DFT results

Zr₄SSe₆Te (Cm) by r2SCAN+D3(BJ) => calculated E_g (direct) 0.355 eV
HfSnPt₂S₈ (C2/m) by HSE06 => calculated E_g (direct) 1.774 eV
HP1-SiS₂, applied [010]–[100] shear of +1.2% by rev-vdW-DF2 => calculated E_g (direct) 3.057 eV
NaLa₂TlS₄ (P2/m) by PBE0 => calculated E_g (direct) 3.445 eV
KSbF₆ (R-3) by HSE06 => calculated E_g (direct) 7.632 eV, hole effective mass (harmonic mean over directions) 5.257 m₀, Voigt–Reuss–Hill shear modulus 4.76 GPa, polycrystalline Young's modulus (Hill) 12.59 GPa, elastic constant C11 20.30 GPa, elastic constant C12 11.32 GPa
Ca₃P₂O₈ (Cmce) by CAM-B3LYP => calculated E_g (direct) 9.146 eV
CaSnO₂ (Pmmn) by sX-LDA => calculated E_g (direct) 1.005 eV, median optical transition energy E_med 1.791 eV
Cs₂CdSi (Cmcm), constrained to the Cs₂ZnSi lattice by HSE06 => calculated E_g (direct) 0.600 eV, hole effective mass (harmonic mean over directions) 0.475 m₀
C₂N₂S (Cmce), constrained to the C₂N₂Se lattice by DSH => calculated E_g (direct) 7.798 eV
LuScCu2O2Se2 (P4mm) by LC-ωPBE => calculated E_g (direct) 7.061 eV
Mg5TeSe4 (Immm) by WC => calculated E_g (direct) 0.875 eV
Sr₄CuAuAs₂ (P4/mmm) by HSE06 => calculated E_g (direct) 0.683 eV, hole effective mass (harmonic mean over directions) 0.123 m₀
B-Ta₂O₅, ε_[100] = +2.25%, uniaxial by GW (G₀W₀@r2SCAN) => calculated E_g (direct) 4.719 eV; vs experiment: unstrained Ta2O5 (Amm2): band gap = 4.0 eV (powder, diffuse reflectance)
CdPb₄S₅ (I4/mmm), uniaxial ε_[100] = +2%, ε_⊥ = 0 by evGW@r2SCAN => calculated E_g (direct) 1.379 eV
layered hexagonal MgMoN₂, applied [11-20]–[0001] shear of +3% by PBEsol => calculated E_g (direct) 1.619 eV
HfZr₂TiS₈ (C222) by GFN1-xTB (tight binding) (remark: doubtful: it relaxed to a cell whose proportions differ from the given one's by over 8%) => calculated E_g (direct) 0.607 eV